DFT results

At the r2SCAN+rVV10 level, NaZr3Te6 [P-31m] shows an average volume per atom of 32 Å³/atom.
According to r2SCAN+rVV10, LuMoO4 [P2/c] (nonmagnetic calculation) has an average volume per atom of 12 Å³/atom.
According to r2SCAN meta-GGA, CdBeS2 [Pna21] has an average volume per atom of 19 Å³/atom.
According to r2SCAN meta-GGA, MoIr3 [P63/mmc] has an average volume per atom of 14 Å³/atom. In the lab, it shows a volume of 14.29 Å³/atom (diffraction).
At the r2SCAN meta-GGA level, PbNi4O8 [P-1] shows an average volume per atom of 13 Å³/atom.
According to r2SCAN meta-GGA, MgSiO3 [Pbca] has an average volume per atom of 10 Å³/atom. In experiments on it, the volume is 10.43 Å³/atom (diffraction).
According to B3LYP, In8GeSi7O28 [Cm] has an average volume per atom of 12 Å³/atom.
According to r2SCANh, Sr3W2O9 [C2/c] has an average volume per atom of 13 Å³/atom.
According to r2SCAN+rVV10, Li2ZrI6 [P-31c] (nonmagnetic calculation) has an average volume per atom of 34 Å³/atom.
At the r2SCAN meta-GGA level, LiAlSiO4 [I-4] shows an average volume per atom of 12 Å³/atom. Experimentally, LiAlSiO4 (Pna21) has a volume of 11.54 Å³/atom (diffraction).
According to r2SCAN+rVV10, LuCoIn4Sn [P4/mmm] has an average volume per atom of 22 Å³/atom.
According to r2SCAN meta-GGA, Sc35NbSb18P18 [P3m1] has an average volume per atom of 22 Å³/atom.
At the r2SCAN+rVV10 level, Na4ZrS4 [P42/nmc] shows an average volume per atom of 24 Å³/atom.
According to HSE06 hybrid DFT, CsSbTeO6 [P312] has an average volume per atom of 18 Å³/atom.
At the r2SCAN+rVV10 level, Ti3SnO8 [Cmmm] shows an average volume per atom of 11 Å³/atom.
At the r2SCAN+rVV10 level, Ga4AsP3 [Amm2] shows an average volume per atom of 21 Å³/atom.
According to HSE06 hybrid DFT, Ba3Ga2N4 [Pnna] has an average volume per atom of 18 Å³/atom. As measured, it has a volume of 18.23 Å³/atom (diffraction).
At the r2SCAN meta-GGA level, Cu2Ga2Se3S [C2] shows an average volume per atom of 21 Å³/atom.
At the r2SCAN meta-GGA level, RbC4O4N3H2 [P-1] shows an average volume per atom of 12 Å³/atom.
At the r2SCAN meta-GGA level, VSi23O48 [C2] shows an average volume per atom of 13 Å³/atom.
According to r2SCAN meta-GGA, fcc Co has an average volume per atom of 11 Å³/atom. In experiments on it, the volume is 11.13 Å³/atom (diffraction).
According to r2SCAN+D4, YBiTe3 [R3m] has an average volume per atom of 35 Å³/atom.
According to r2SCAN meta-GGA, Y3PtAg2 [P-3m1] has an average volume per atom of 23 Å³/atom.
According to HSE06 hybrid DFT, Cs4Fe2O5 [C2/c] has an average volume per atom of 23 Å³/atom.
According to r2SCAN meta-GGA, Ba2Cd(BO3)2 [C2/m] has an average volume per atom of 14 Å³/atom.
At the r2SCAN meta-GGA level, Ba15HfZr4Ti12O48 [P1] shows an average volume per atom of 13 Å³/atom.
According to r2SCAN+rVV10, TiSn2O6 [P42/mnm] has an average volume per atom of 11 Å³/atom.
According to r2SCAN meta-GGA, cubic Na3SbSe4 [I-43m] has an average volume per atom of 26 Å³/atom. In the lab, it shows a volume of 26.38 Å³/atom (diffraction).
According to r2SCAN+rVV10, Mg2CdTeSe2 [P3m1] has an average volume per atom of 29 Å³/atom.
According to r2SCAN+rVV10, CuInSnS4 [P4322] has an average volume per atom of 21 Å³/atom.
According to r2SCAN meta-GGA, LaScCu4 [P6/mmm] has an average volume per atom of 18 Å³/atom.
According to r2SCAN+rVV10, As2Se2S [Pnma] has an average volume per atom of 23 Å³/atom.